Simulation summary

Compound & Symmetry & System & Functional & Result & measured \\
\hline
Ge3SiC4 & P-6m2 & +2% uniaxial strain along [11-20], other dimensions held & rev-vdW-DF2 & harmonic mean of the directional hole effective masses 0.590 mₑ; ΔE vs. the undeformed cell 8.292 meV per atom; applied uniaxial stress (σ > 0 for tension) 8.653 GPa & - \\
pyrite-type PbO2 & Pa-3 & +4.5% uniaxial strain along [001] & TM & volume 13.3 Å^3/atom & unstrained PbO2 (P42/mnm): volume 13.87 Å³/atom (diffraction) \\
Ba4CuAuSb2 & P4/mmm & - & PET-OMat-S (machine-learned potential) & volume 35.9 Å^3/atom & - \\
Pt5ZnP & P4/mmm & at 10 GPa & revTPSS & density of electronic states g(E) within roughly 0.2 eV on either side of the Fermi level 0.424 states/eV per atom & - \\
rhombohedral Ca₃PdPt₂Sr & R-3m & R-3m ordering, 25% unlike pairs & r2SCAN meta-GGA & calculated E_gap 0.00 eV & - \\
tetragonal Ba₂MnMoO₆ & P4/mmm & - & r2SCAN+rVV10 & volume 13.2 Å^3/atom & Ba2MnMoO6 (Fm-3m): volume 13.69 Å³/atom (diffraction) \\
cubic C₄H₁₂Br₄FeP & F-43m & - & rVV10 & conduction-band effective mass 8.15 mₑ & - \\
rhombohedral KNdSe₂ & R-3m & - & GGA-PBEsol & theoretical density 4.733 g/cc; mean nearest-neighbour (NN) spacing 3.024 Å; unit-cell parameter a 4.292 Å; lattice constant c 22.52 Å; ⟨d_NN⟩ (Nd site, 6-fold coordination) 2.931 Å & a = 4.313 Å (single crystal, 300 K, single-crystal X-ray diffraction) \\
γ′-Co₃Ti & - & (110) biaxial strain, ε = +1.5% & LDA+SOC & density of electronic states g(E) within roughly 0.2 eV on either side of the Fermi level 1.485 states/eV per atom; largest on-site spin moment 0.203 μB; magnitude of the largest atomic orbital magnetic moment 0.015 μB & - \\
InAl3NSb3 & R3m & - & SevenNet-l3i5 (machine-learned potential) & VRH shear modulus G 13.32 GPa; Young's modulus (Voigt–Reuss–Hill average) 36.82 GPa; C11 62.58 GPa; C12 45.52 GPa; C13 39.83 GPa; C33 98.41 GPa & - \\
triclinic Al₃InN₆Y₂ & P1 & - & r2SCAN meta-GGA & strong-absorption onset (α = 10 μm⁻¹) 3.720 eV; spectral reflectance at 589 nm 18.41 %; index of refraction at 589 nm 2.503; extinction coefficient at 589 nm 0.000; index of refraction at 193 nm 2.242; extinction coefficient at 193 nm 1.620 & - \\
monoclinic Ag₂Pd₃Sn & C2/m & - & r2SCAN meta-GGA & calculated E_gap 0.00 eV & - \\